How well do first-principles methods describe BaGa2Ge2O8 (C2/c)?

Volume: calculated: r2SCAN meta-GGA 15.81 Å³/atom; r2SCAN+rVV10 15.59 Å³/atom | expt.: 15.65 Å³/atom (diffraction)